We ran DFT-PBE on orthorhombic HfSnO4 in Pmn21 (P = 2 GPa) and found that its lattice parameter along the a axis is 3.227 Å, its b-axis lattice constant is 9.664 Å, its c-axis length is 4.836 Å, its theoretical density is 7.955 g cm⁻³, its mean distance to the closest neighbouring atom is 2.082 Å and its average nearest-neighbor distance at the 6-coordinate Sn site is 2.083 Å.
We ran DFT-PBE on tetragonal Ba4PbSn5O15 in P4/mmm (-1% (001) biaxial strain) and found that its m_e* is 0.17 m₀.
In the lab, Al2O3 (R-3c) shows a volume of 8.48 Å³/atom (diffraction). When Al2O3 in R-3 is calculated with MACE-MPA-0 (machine-learned potential), the atomic volume is 9 Å³ per atom.
We ran DFT-PBEsol on bromellite (beryllium oxide) (uniaxially strained by +3% along [0001], zero transverse strain) and found that its elastic strain energy is 8.452 meV atom⁻¹ and its σ (uniaxial, tension positive) is 13.33 GPa.
We ran optB88-vdW on Ti2Cr2AlN3 in P63mc (-4.5% biaxial strain in the (0001) plane) (remark: doubtful: a reported test of magnetic order or of stability may not show what is said of it) and found that its net spin moment is 0.4 μB/atom.
We ran DFT (LDA) on orthorhombic TaV2W3 in Cmmm (-0.75% uniaxial strain parallel to [100]) and found that its lattice parameter along the a axis is 3.078 Å, its b-axis lattice constant is 4.461 Å, its c-axis length is 12.91 Å, its theoretical density is 15.63 g cm⁻³, its mean distance to the closest neighbouring atom is 2.604 Å and its minimum distance from V to its nearest neighbors is 2.582 Å.
When chalcopyrite-type zinc germanium phosphide is calculated with DFT-PBE, the m_e* is 0.37 m₀.
We ran GW (G0W0 from PBE) on orthorhombic Mg3PAs in Cmme (+2.4% uniaxial strain parallel to [001]) and found that its theoretical E_g is 0.9 eV.
We ran DFT-r2SCAN on hexagonal cobalt(II) selenide in P63/mmc (-1.2% uniaxial strain parallel to [0001]) and found that its lowest q = 0 optical phonon frequency ν_opt (minus sign if imaginary) is 100.1 cm⁻¹.
We ran DFT-r2SCAN on tetragonal InGaAl2Sb4 in P-4m2 and found that its Hill-averaged shear modulus G_H is 29.26 GPa, its Hill-averaged Young's modulus is 74.02 GPa, its elastic modulus C11 is 96.56 GPa, its elastic modulus C12 is 20.88 GPa and its elastic modulus C13 is 39.12 GPa.
When hexagonal W2Mn3Si in P63/mmc (-1.2% uniaxial strain parallel to [0001]) is calculated with SCAN, the density of states within about 0.4 eV of the Fermi energy is 0.715 states/eV per atom, the near-E_F spin polarization is 43.13 % and the maximum local spin moment is 1.692 μB.
We ran DFT (LDA) on trigonal WMo2 in P-3m1 and found that its density of states within about 0.2 eV of the Fermi energy is 0.541 states/eV per atom and its mean Fermi speed is 7.797 10⁵ m/s.
When tetragonal Sr2ZrCrO6 in P4/mmm is calculated with PET-OMat-S (machine-learned potential), the lowest q = 0 optical phonon frequency ν_opt (minus sign if imaginary) is -150.2 cm⁻¹.
When monoclinic SnSiO4 in P2 (-1% (001) biaxial strain) is calculated with DFT-PBE, the atomic volume is 16 Å³ per atom.
As measured, CuScO2 (P63/mmc) at ambient pressure has a volume of 12.78 Å³/atom (200 K, diffraction). When hexagonal copper scandium oxide in P-6m2 (P = 7.5 GPa) is calculated with DFT-r2SCAN, the atomic volume is 12 Å³ per atom.
When tetragonal CrHfCN in P4/mmm is calculated with MACE-MPA-0 (machine-learned potential) (remark: without LO-TO splitting), the maximum zone-center phonon frequency (no LO-TO splitting) is 594 cm⁻¹.
As measured, InTe (Fm-3m) has a volume of 29.22 Å³/atom (diffraction). We ran DFT-PBE on indium monotelluride-II and found that its atomic volume is 31 Å³ per atom.
When monoclinic TiSi2O6 in C2 is calculated with DFT-PBEsol, the minimum distance from Si to its nearest neighbors is 1.626 Å and the first-shell Si bond distance (max.) is 1.630 Å.
We ran DFT (LDA) on ruthenium (P = 10 GPa) and found that its density of states within about 0.2 eV of the Fermi energy is 0.753 states/eV per atom and its mean Fermi speed is 6.910 10⁵ m/s.
We ran vdW-DF-cx on triclinic InAl2GaP3Sb in P1 and found that its m_e* is 0.14 m₀.
We ran DFT-PBEsol on AgAl in P-6m2 (-1% biaxial strain in the (0001) plane) and found that its density of states within about 0.2 eV of the Fermi energy is 0.233 states/eV per atom, its mean Fermi speed is 9.944 10⁵ m/s, its elastic strain energy is 1.876 meV atom⁻¹ and its direction-averaged in-plane stress σ_ip (positive for tension) is -1.835 GPa.
When Mn4CdO8 in C2/m is calculated with MACE-MPA-0 (machine-learned potential), the bulk modulus K is 94 GPa.
When CuAu-ordered InGaP2 in P-4m2 is calculated with GFN1-xTB (tight binding), the elastic modulus C44 is 42.25 GPa, the VRH Poisson's ratio is 0.305, the empirically estimated Vickers hardness is 4.873 GPa, the longitudinal acoustic velocity (polycrystalline average) is 5.206 km s⁻¹, the polycrystalline transverse sound velocity is 2.755 km s⁻¹ and the θ_D from elastic constants is 317.6 K.
We ran GFN1-xTB (tight binding) on monoclinic Ti3CN2 in P21/m (-3% (001) biaxial strain) and found that its elastic strain energy is 23.88 meV atom⁻¹ and its direction-averaged in-plane stress σ_ip (positive for tension) is -14.53 GPa.